tetragonal Rb2CrCl2Br2 in I4/mmm, #139, treated as non-magnetic
functional: PBEsol
volume: 26.9 Å³ per atom

orthorhombic CaMgAg4Si2S8 in Amm2, #38
functional: PET-OMat-S (machine-learned potential)
volume: 22.9 Å³ per atom

monoclinic ordered Al0.5Ga0.5VO4 in Cm, #8, using the AlGaNb2O8 cell parameters
functional: r²SCAN
mean distance to the nearest neighbour: 1.813 Å
mean distance from the V site to its first shell of neighbours: 1.928 Å

rhombohedral AuCuBr6 in R-3, #148, -3% equibiaxial strain in (0001)
functional: PET-OMat-S (machine-learned potential)
energy relative to the unstrained cell: 2.648 meV/atom
mean in-plane stress, positive in tension: -0.520 GPa

monoclinic La2AgAs2O in C2/m, #12
functional: SevenNet-0 (machine-learned potential)
remark: doubtful: it relaxed to a cell whose proportions differ from the given one's by over 8%
lowest optical phonon at the zone centre (negative if imaginary): 55.51 cm⁻¹

tetragonal Fe6Cu3PdRu2 in P4/mmm, #123
functional: PET-OMat-S (machine-learned potential)
bulk modulus: 158 GPa

Zr3GeN in Cmcm
functional: r²SCAN
volume: 16.9 Å³ per atom

orthorhombic PtPd4Ag3Au in Imm2, #44, [001]–[100] shear strain: +3.38%
functional: PBEsol
density of states within about 0.2 eV of the Fermi level: 0.565 states/eV per atom
energy relative to the unstrained cell: 4.633 meV/atom
shear stress: 2.858 GPa

Ta2W7 in P-3m1
functional: PET-OMat-S (machine-learned potential)
lowest optical phonon at the zone centre (negative if imaginary): 104.8 cm⁻¹

triclinic C17Fe5PdO16 in P-1, #2
functional: r2SCAN+rVV10
formation energy: -0.64 eV per atom

trigonal ZrTiVN3 in P3m1, #156
functional: PET-OMat-S (machine-learned potential)
volume: 10.2 Å³ per atom

monoclinic Au4Ag2In3 in C2/m, #12
functional: r²SCAN
density of states within about 0.2 eV of the Fermi level: 0.292 states/eV per atom

C7H4I2O in P21
functional: HSE06+D3
theoretical band gap: 3.05 eV

β-MoSi2
functional: mTASK
onset of strong absorption (10 per μm): 1.528 eV
reflectance at 589 nm: 52.57 %
refractive index at 589 nm: 5.733
extinction coefficient at 589 nm: 1.737
refractive index at 193 nm: 3.125
extinction coefficient at 193 nm: 3.485
measured: MoSi2 (C11b, I4/mmm): refractive index = 2.991 (single crystal, at 400 nm, along c, ellipsometry)

orthorhombic RuFeCu4 in Pmmm, #47
functional: PBEsol
net magnetic moment: 0.48 μB per atom

C10H7As3 in P-1
functional: r2SCAN+D3(BJ)
hole mass (harmonic mean over directions): 1.464 m_e

triclinic ordered CuAlSeTe0.5S0.5 in P1, #1
functional: HSE06
theoretical smallest direct gap: 2.176 eV

rhombohedral BaIrRh2In4 in R-3m, #166, +1.5% equibiaxial strain in (11-20)
functional: r²SCAN
volume: 23.1 Å³ per atom

tetragonal CsAgCdS2 in I-4m2, #119
functional: mBJ
onset of strong absorption (10 per μm): 4.029 eV
reflectance at 589 nm: 16.06 %
refractive index at 589 nm: 2.336
extinction coefficient at 589 nm: 0.046
refractive index at 193 nm: 2.647
extinction coefficient at 193 nm: 1.237

monoclinic K2LaYO4 in P2/m, #10
functional: PBEsol
formation energy: -2.78 eV per atom

orthorhombic La4CoPdN4 in Cmmm, #65
functional: PBEsol+SOC
density of states within about 0.2 eV of the Fermi level: 0.430 states/eV per atom
largest spin moment on one atom: 1.323 μB
largest orbital moment on one atom, in size: 0.076 μB

Ca6MoWO12 in R-3, +2% uniaxial strain along [11-20]
functional: r²SCAN
theoretical band gap: 3.09 eV

tetragonal Ba4SnCl10 in I4/m, #87
functional: PET-MAD-S 1.6 (machine-learned potential)
volume: 31.7 Å³ per atom

SrPbCuO2F2 in Cmcm
functional: r²SCAN
density of states within about 0.4 eV of the Fermi level: 0.155 states/eV per atom
shear modulus (Hill average): 41.93 GPa
Young's modulus (Hill average): 110.6 GPa
Poisson's ratio (Hill average): 0.319
longitudinal speed of sound in a polycrystal: 4.778 km/s
transverse speed of sound in a polycrystal: 2.466 km/s

tetragonal Ca3Fe2O4Cl2 in I4/mmm, #139
functional: PBEsol
volume: 13.8 Å³ per atom

CdZn2BiSb in P-3m1, -0.5% biaxial strain in the (0001) plane
functional: N12
density of states within about 0.2 eV of the Fermi level: 0.344 states/eV per atom
energy relative to the unstrained cell: 0.459 meV/atom
mean in-plane stress, positive in tension: -0.424 GPa

triclinic Cr2VNb2N5 in P1, #1, Cm-type ordering
functional: HISS
theoretical band gap: 0.00 eV

tetragonal CBrN in P4/nmm, #129, 1 GPa
functional: HSE06+D3
change in volume: -12.64 %

triclinic C9H11ClN2O in P-1, #2, 1.5 GPa
functional: rVV10
volume: 9.0 Å³ per atom
measured: C9H11ClN2O (P-1) at ambient pressure: volume = 10.41 Å³/atom (293 K, diffraction)

orthorhombic AuCuNiSn in Ama2, #40
functional: PET-OMat-S (machine-learned potential)
remark: without LO-TO splitting
highest zone-center phonon frequency: 198 cm⁻¹

Pd2Si in P-62m, -0.75% uniaxial strain along [11-20]
functional: r²SCAN
lattice constant a: 6.471 Å
lattice constant c: 3.516 Å
density: 9.460 g/cm³
mean distance to the nearest neighbour: 2.454 Å
shortest distance from Pd to its first shell of neighbours: 2.400 Å
longest distance from Pd to its first shell of neighbours: 2.852 Å
measured: unstrained Pd2Si (Fe2P type, P-62m): a = 6.493 Å; unstrained Pd2Si (P-62m): density = 9.59 g/cm³

ScAgSe2 in P3m1
functional: r²SCAN
hole mass (harmonic mean over directions): 0.359 m_e
shear modulus (Hill average): 16.78 GPa
Young's modulus (Hill average): 46.25 GPa
elastic constant C11: 94.07 GPa
elastic constant C12: 41.23 GPa